Simulation summary

hexagonal Fe6 Ga1 Sn1 (space group P-6m2), ↑↓↑↓ spin stacking of (0001) planes by GGA-PBEsol → lattice constant a 5.126 Å, lattice constant c 4.271 Å, density 8.942 g/cm³, mean distance to the nearest neighbour 2.478 Å
trigonal In2 N3 Y1 (space group P-3m1) by GGA-PBE → calculated band gap 0.8 eV
monoclinic lanthanum niobate (space group P2$_1$) by GGA-PBEsol → volume 13 Å³/atom; vs experiment: LaNbO4 (C2/c): volume = 13.95 Å³/atom (diffraction)
NiFe (space group R-3m), +1.5% biaxial strain in the (0001) plane by GGA-PBE → volume 12 Å³/atom; vs experiment: unstrained NiFe (P4/mmm): volume = 11.49 Å³/atom (diffraction)
tetragonal Ru1 Sn2 (space group I4/mcm), P = 15 GPa by WC → density of states within about 0.2 eV of the Fermi level 0.581 states/eV per atom
CuAlTi2O6 (space group R3), -1% uniaxial strain along [1-100] by GGA-PBE → energy relative to the unstrained cell 0.713 meV/atom, uniaxial stress, positive in tension -2.238 GPa
trigonal Cd1 Mg1 O10 Zn8 (space group P3m1) by GGA-PBEsol → lattice constant a 3.266 Å, lattice constant c 26.52 Å, density 5.557 g/cm³, mean distance to the nearest neighbour 1.982 Å, shortest distance from O to its first shell of neighbours 1.950 Å, longest distance from O to its first shell of neighbours 2.213 Å
delta-tungsten mononitride by RPBE → energy of formation 0.1 eV/atom; vs experiment: formation enthalpy = -24.5 kJ/mol (δ, WC-type, 298 K)
Cs4PtNiH4 (space group P4/mmm) by GGA-PBEsol → volume 24 Å³/atom
Ge2NCl, sheet, +2% biaxial strain in its plane by SCAN → electron affinity 4.0 eV
CeNiSi2 (space group Cmcm) by DFT-LDA → density of states within about 0.2 eV of the Fermi level 1.156 states/eV per atom
PbZnO2 (space group Pmma) by HSE → calculated band gap 2.1 eV
CaC2 (space group P-1), started as P-1 (form 1) by GGA-PBEsol → static permittivity 10
trigonal Mg1 Pb1 Se1 Te1 (space group P3m1) by GGA-PBEsol → lowest optical phonon at the zone centre (negative if imaginary) 12.81 cm⁻¹, mean electronic relative permittivity 7.922, long-wavelength refractive index (mean over directions) 2.815
Se2 Te2 Ti1 V1, 2D slab, strained +2% along both in-plane axes by GGA-PBE → net moment 0.2 μB/atom
tungsten disulfide, 2D slab by DFT-LDA → lattice constant a 3.130 Å, mean distance to the nearest neighbour 2.390 Å, height between the outermost atoms 3.128 Å
tetragonal hafnium titanate (space group I4$_1$/amd) by GGA-PBEsol → volume 12 Å³/atom
monoclinic Ni1 Pt3 Si4 (space group Pm), -2% (010) biaxial strain by GGA-PBE → lattice constant a 5.390 Å, lattice constant b 3.647 Å, lattice constant c 5.829 Å, density 10.96 g/cm³, mean distance to the nearest neighbour 2.379 Å, shortest distance from Pt to its first shell of neighbours 2.350 Å
tetragonal Co9 Eu1 Ge2 (space group I4$_1$/amd) by PBE+U → net moment 0.3 μB/atom
hexagonal Al1 As2 B1 (space group P-6m2) by r2SCAN0 → calculated band gap 0.0 eV
orthorhombic Cr1 K1 O3 Y1 (space group Imm2) by GGA-PBEsol (remark: not the ground state) → density of states within about 0.2 eV of the Fermi level 0.424 states/eV per atom, spin polarisation near the Fermi level 74.33 %
monoclinic IrCoNi₂Si₄ (space group Pm, No. 6), at the lattice parameters of IrPdNi₂Si₄ by r²SCAN → density of states within about 0.2 eV of the Fermi level 0.309 states/eV per atom
rhombohedral Al2 Ga3 Sb5 (space group R3m), +3% axial strain in the [11-20] direction by MACE-MPA-0 (machine-learned potential) → energy relative to the unstrained cell 5.518 meV/atom, uniaxial stress, positive in tension 1.949 GPa
monoclinic manganese metavanadate (space group C2/m), P = 4 GPa by DFT-LDA → net moment 0.5 μB/atom